DFT results

According to DFT (PBEsol), trigonal ordered Si0.5Ge0.5 (space group P-3m1) has a volume per atom of 21.3 Å3/atom.
At the HSE06 hybrid DFT level, trigonal Ba1 Ge1 H1 Sc1 (space group P3m1) (at the lattice parameters of BaAlGeH) shows a calculated Eg of 1.57 eV.
At the PBE+SOC level, CsCl-type YZn shows a density of states within about 0.2 eV of the Fermi energy of 1.120 states/eV per atom and an average Fermi velocity of 3.050 10⁵ m/s.
According to DFT (PBE), monoclinic Co1 Na2 O4 Ru1 (space group C2/m) (+1.6% biaxial strain parallel to (100)) has a net magnetization of 0.60 μ_B/atom.
According to DFT (PBEsol), rhombohedral Al1 Ga1 P1 Sb1 (space group R3m) (remark: doubtful: it includes the strain energy of another functional's geometry) has a heat of formation of -0.25 eV atom⁻¹.
According to DFT (PBEsol), YLuH6O6 (space group P-6) (remark: without LO-TO splitting) has a highest Γ-point phonon frequency of 3650 cm⁻¹.
According to PET-OMat-S (machine-learned potential), tetragonal Co1 Ir1 Ni1 Si6 (space group I4mm) (remark: without LO-TO splitting) has a highest Γ-point phonon frequency of 377 cm⁻¹.
At the DFT (PBEsol) level, orthorhombic Ba1 O6 Pb1 Zr2 (space group Amm2) (-2.4% biaxial strain parallel to (001)) shows a lattice parameter a of 4.058 Å, a unit-cell edge length b of 8.156 Å, a cell length c of 8.598 Å, a mass per unit volume of 7.269 g/cm³, a mean distance to the closest neighbouring atom of 2.144 Å and a d_min(O–first shell) of 1.995 Å.
At the DFT (PBEsol) level, tetragonal Al6 Cu1 Mo1 Ru1 (space group I4mm) shows a calculated Eg of 0.00 eV.
Experimentally, SrMnO3 (C2221) has a = 5.444, b = 9.421, c = 9.063 Å (4-layer polytype, powder, 100 K, combined neutron and synchrotron X-ray Rietveld refinement, on the paper's own axes). At the DFT (PBEsol) level, SrMnO3 (space group C2221) (remark: not the ground state) shows a lattice parameter a of 5.436 Å, a unit-cell edge length b of 9.375 Å, a cell length c of 9.073 Å, a mass per unit volume of 5.474 g/cm³, a mean distance to the closest neighbouring atom of 1.994 Å and a d_min(O–first shell) of 1.848 Å.
At the DFT (PBEsol) level, hexagonal C2 Ge1 Ti1 (space group P63mc) (at the lattice parameters of TiSiC2) shows a mean distance to the closest neighbouring atom of 1.946 Å and a mean distance d_avg of the 4 nearest atoms from the Ge site of 1.944 Å.
At the DFT-LDA level, monoclinic ordered Sn0.5Si0.5O2 (space group Pc) (+1% biaxial strain parallel to (001)) shows a CBM effective mass of 0.58 m₀.
At the SevenNet-l3i5 (machine-learned potential) level, tetragonal Hf4 N3 (space group I4/mmm) (-0.5% biaxial strain parallel to (001)) shows a volume per atom of 13.3 Å3/atom.
At the r²SCAN+rVV10 level, 2H delafossite CuInO2 ((0001) plane strained biaxially by -3%, remaining dimensions unchanged) shows a calculated Eg of 0.86 eV.
At the DFT (PBE) level, hexagonal Co6 Mo1 Nb1 (space group P-6m2) shows a volume per atom of 11.8 Å3/atom.
At the DFT (PBEsol) level, Cu3In2AlO6 (space group C2/m) (+4.5% biaxial strain in the (010) plane) (remark: doubtful: the gap is so narrow that the bands may be inverted) shows a CBM effective mass of 0.45 m₀.
Experiment gives MgSiP2 (I-42d) a volume of 20.65 Å³/atom (diffraction). According to DFT (PBEsol), chalcopyrite MgSiP2 has a volume per atom of 20.7 Å3/atom.
According to PET-OMAD-S (machine-learned potential), monoclinic As1 Bi3 Se1 Te5 (space group Cm) has a volume per atom of 30.9 Å3/atom.
According to r2SCAN meta-GGA, trigonal ordered Ge0.5Si4.5C (space group P3m1) (+0.75% biaxial strain parallel to (0001)) has a density of states within about 0.4 eV of the Fermi energy of 0.066 states/eV per atom.
According to PBE+D3(BJ), hexagonal Mg1 Te3 Zn2 (space group P63mc) has a volume per atom of 29.6 Å3/atom.
According to PET-OMat-S (machine-learned potential), cubic Mo1 O1 S1 (space group F-43m) (applied [001]–[110] shear of +1.8%) has a frequency of the lowest Γ-point optical mode (negative values denote imaginary frequencies) of 300.9 cm⁻¹.
At the PET-MAD-S 1.6 (machine-learned potential) level, monoclinic Bi1 Cs1 (space group P21/c) (applied [001]–[010] shear of +2.25%) shows a strain energy of 0.522 meV per atom and a stress in shear of 0.149 GPa.
As measured, unstrained Al1 Co1 (B2, Pm-3m) has a Young's modulus of 294 GPa. According to DFT (PBE), cubic Al1 Co1 (space group Pm-3m) (at the lattice parameters of RuAl) has a density of states within about 0.2 eV of the Fermi energy of 0.584 states/eV per atom, an average Fermi velocity of 2.919 10⁵ m/s, a spin polarization ratio near the Fermi energy of 50.76 %, a GH of 50.68 GPa, an E_VRH of 125.8 GPa and a C11 of 113.7 GPa.
At the Stillinger-Weber (force field) level, monoclinic Hg3 S2 Se1 (space group Cm) shows a frequency of the lowest Γ-point optical mode (negative values denote imaginary frequencies) of 47.97 cm⁻¹.